When BaIr2Cu intermetallic in #160 (-3.6% biaxial strain in the (0001) plane, other dimensions held) is calculated with r2SCAN-L, the density of states within about 0.2 eV of the Fermi level is 0.985 states/eV per atom, the mean Fermi velocity is 2.616 10⁵ m/s, the energy relative to the unstrained cell is 71.70 meV/atom and the mean in-plane stress, positive in tension is -14.82 GPa.
When rhombohedral BiFeO3 in R3c is calculated with SCAN+rVV10, the volume is 12.2 Å³ per atom. In the lab, it shows a volume of 12.46 Å³/atom (298 K, diffraction).
We ran AM05 on In5N2P2As in R3m and found that its density of states within about 0.2 eV of the Fermi level is 0.087 states/eV per atom.
When the francium copper bromide Fr4CuBr3 in #65 is calculated with r2SCAN, the volume is 52.1 Å³ per atom.
We ran LDA on IrNiSb in P4/nmm and found that its calculated band gap is 0.00 eV.
When the lithium strontium copper antimonide LiSr2CuSb2 in #187 is calculated with HSE06, the mean electron effective mass is 0.31 electron masses.
When MgHgTe2 in P3m1 is calculated with WC, the lowest optical phonon at the zone centre (negative if imaginary) is 21.75 cm⁻¹.
When the rubidium gold bromide Rb2AuBr in #166 (on the lattice of Rb2AuCl) is calculated with HSE06, the mean distance to the nearest neighbour is 3.427 Å and the mean distance from the Br site to its 6 nearest neighbours is 3.412 Å.
We ran PBEsol on RuIr3 intermetallic in #221 and found that its volume is 13.9 Å³ per atom.
When Ca3BeN2O in #123 is calculated with BLYP, the volume is 14.9 Å³ per atom.
When V2Sn intermetallic in #139 is calculated with PBEsol, the elastic constant C13 is 109.0 GPa, the elastic constant C33 is 259.3 GPa, the elastic constant C44 is 97.99 GPa, the Poisson's ratio (Hill average) is 0.284, the longitudinal speed of sound in a polycrystal is 5.840 km/s and the transverse speed of sound in a polycrystal is 3.206 km/s.
We ran r2SCAN on hexagonal close-packed Ru (-1.5% uniaxial strain along [11-20]) and found that its lattice constant a is 2.699 Å, its lattice constant c is 4.282 Å, its density is 12.55 g/cm³, its mean distance to the nearest neighbour is 2.641 Å, its shortest distance from Ru to its first shell of neighbours is 2.641 Å and its longest distance from Ru to its first shell of neighbours is 2.699 Å. In the lab, unstrained Ru (P63/mmc) shows a = 2.706, c = 4.28 Å (powder, 293 K, X-ray diffraction). In the lab, unstrained Ru (hcp, P63/mmc) shows a density of 12.2 g/cm³ (293 K).
When K2Mg3SiP4 in #21 is calculated with PET-OMat-S (machine-learned potential), the volume is 24.7 Å³ per atom.
We ran r2SCAN on the scandium yttrium gallium oxide Sc6YGaO12 in #148 and found that its density is 4.285 g/cm³, its mean distance to the nearest neighbour is 2.027 Å, its lattice constant a is 9.044 Å, its lattice constant c is 10.18 Å, its mean distance from Y to its 6 nearest neighbours is 2.214 Å and its mean distance from Ga to its 6 nearest neighbours is 1.989 Å.
When SiH3Cl in #31 is calculated with SG4, the calculated band gap is 5.17 eV.
We ran PBEsol on Li2ScYSe4 in P2/m and found that its hole mass (harmonic mean over directions) is 0.537 m_e, its shear modulus (Hill average) is 30.47 GPa, its Young's modulus (Hill average) is 75.38 GPa, its Poisson's ratio (Hill average) is 0.237 and its longitudinal speed of sound in a polycrystal is 4.398 km/s.